The (10-10) surface of K2ClBr (space group R-3m) (7.6 Å film) was studied in GGA-PBE (remark: doubtful: it includes the strain energy of another functional's geometry), where its surface energy σ equals 0.3 J/m2.
Within LDA, a (112̄0)-oriented surface of InAlSb₂ (space group No. 160) (9.1 Å film) is found to have an E_vac − E_VBM of 4.8 eV.
CsRb₃H₄ (space group No. 221) was studied in PW91, where its electron effective mass equals 0.48 mₑ.
SrF₂ (space group No. 139) (under -2.25% of biaxial strain in the (001) plane) was studied in HSE06, where its calculated width of the largest electronic gap close to EF equals 9.163 eV and its calculated energy gap between occupied and unoccupied states equals 9.163 eV.
Within PBE+D3(BJ), a neutral Ga-site vacancy (VGa) (site 2 of 2) in γ-GaSe (space group No. 160) (under -1.5% of biaxial strain in the (0001) plane, 28-atom cell) is found to have a calculated width of the largest electronic gap close to EF of 1.254 eV and a calculated energy gap between occupied and unoccupied states of 0.000 eV. In the lab, undoped GaSe (R3m) shows a band gap of 2.0 eV.
Within GGA-PBE, a (001)-oriented surface of C54 TiSi₂ (10.7 Å film) is found to have a surface energy σ of 1.9 J/m2.
Within SevenNet-0 (machine-learned potential), a (110)-oriented surface of η-AuSn₄ (space group No. 68) (8.6 Å film) is found to have a surface energy σ of 0.2 J/m2.
A sheet of GeBiSbSe4 (space group R3m) (1 layer) was studied in LDA (remark: doubtful), where its workfunction equals 5.9 eV.
Within r²SCAN+SOC, a Sc atom occupying a Hf lattice site (ScHf) in D023 HfAl₃ (space group No. 139) (1 in 10) (remark: doubtful: it includes the strain energy of another functional's geometry) is found to have a substitution energy E_sub of -0.1 eV.
The (100) surface of beta-Ga2O3 (space group C2/m) (6.0 Å film) was studied in PBE+D3, where its calculated energy gap equals 2.2 eV. As measured, bulk Ga2O3 (β, C2/m) has an optical gap of 4.7 eV (single crystal, (100) face, UV transmission).
The (010) surface of AgCuS (space group Cmcm) (6.7 Å film) was studied in r²SCAN, where its E_vac − E_VBM equals 5.1 eV.
Within r²SCAN, a (010)-oriented surface of PdNiGeSi (space group No. 31) (11.5 Å film) is found to have a surface energy σ of 1.5 J/m2.
A sheet of HfZrNbS6 (space group Cm) (2 layers) was studied in GGA-PBE, where its density of states within about 0.2 eV of the Fermi energy equals 0.340 states/eV per atom.
A Ge atom occupying an Al lattice site (GeAl) (next to 4 P) in Al₃P₂As (space group No. 156) (1 in 12) was studied in SevenNet-l3i5 (machine-learned potential), where its substitution energy E_sub equals 1.4 eV.
HgZnS2 (space group Cm) was studied in GGA-PBE, where its bulk elastic modulus equals 59 GPa.
Within GGA-PBEsol, a (112̄0)-oriented surface of SrCu₂Ga (space group No. 166) (8.4 Å film) is found to have a surface energy σ of 1.1 J/m2.